| formula | space group | system | method | remark | result | measured |
|---|---|---|---|---|---|---|
| YSH | P-6m2 | - | LDA | - | ΔHf -1.81 eV/atom | - |
| Hf2Rh | I4/mmm | - | rSCAN | doubtful: it includes the strain energy of another functional's geometry | ΔHf -0.66 eV/atom | Hf2Rh (Fd-3m): formation enthalpy -201 kJ/mol (give or take 0.016) |
| PdGaSn | P4mm | external pressure of 4 GPa | PBEsol | - | theoretical Eg 0.00 eV | - |
| Ca4TiN4 | P-1 | uniaxial strain ∥ [001]: -2% | PBEsol | - | volume 15.3 Å^3/atom | unstrained Ca4TiN4 (P-1): volume 15.77 Å³/atom (diffraction) |
| Na3ClI2 | Imm2 | - | GW (G0W0 from PBEsol) | - | theoretical direct gap Eg,dir 6.039 eV | - |
| MnGe3S2Te2 | R-3m | - | r²SCAN | - | density ρ 5.466 g/cm3; nearest-neighbor distance averaged over all atoms 2.795 angstrom; cell parameter a 4.003 angstrom; c 38.89 angstrom; average nearest-neighbor distance at the 6-coordinate Mn site 2.680 angstrom | - |
| FePt4Ni4 | I4/mmm | uniaxial strain ∥ [100]: -1.6% | PBEsol | - | c 3.758 angstrom; density ρ 15.69 g/cm3; nearest-neighbor distance averaged over all atoms 2.483 angstrom; shortest center-to-vertex distance in the Ni coordination polyhedron 2.480 angstrom; maximum distance from Ni to its first-shell neighbors 2.713 angstrom; mean transverse normal strain 0.488 % | - |
| SrTa4O11 | P6322 | external pressure of 12 GPa | ωB97X | - | theoretical direct gap Eg,dir 10.61 eV | - |
| BSe | R-3m | external pressure of 2 GPa | TASK | - | CBM effective mass 0.35 m0 | - |
| Ir3RuTe8 | R-3 | - | r²SCAN | - | volume 22.7 Å^3/atom | - |
| CaOsPtSi2 | I-4m2 | - | HSE06 | - | theoretical Eg 0.00 eV | - |
| GaSF | P3m1 | - | rVV10 | - | direction-averaged hole mass mh (harmonic mean) 1.751 m0 | - |
| ZrFeH | Pmma | - | SevenNet-l3i5 (machine-learned potential) | - | bulk modulus K 182 GPa | - |
| BeMg7S6Se2 | P3m1 | - | r²SCAN | - | ΔHf -1.50 eV/atom | - |
| HP1-SiS2 | P21/c | sheared by +1.2% between the [010] and [100] axes | evGW0@r2SCAN | - | theoretical Eg 5.17 eV | - |
| In4SSeTe4 | Cm | - | rVV10 | - | ΔHf -0.31 eV/atom | - |